DFT results

chalcopyrite MgSiN2 (I-42d), (110) surface, 9.8 Å film / SCAN / calculated min. direct gap: 3.167 eV; vs experiment: MgSiN2 (Pna21): smallest direct gap 6.35 eV (film, optical transmittance)
wurtzite magnesium oxide (P6₃mc), (10-10) face, 11.4 Å film / hybrid DFT (HSE06) / calculated min. direct gap: 4.490 eV; vs experiment: bulk MgO (rock-salt, Fm-3m): band gap 8.0 eV (approximate value)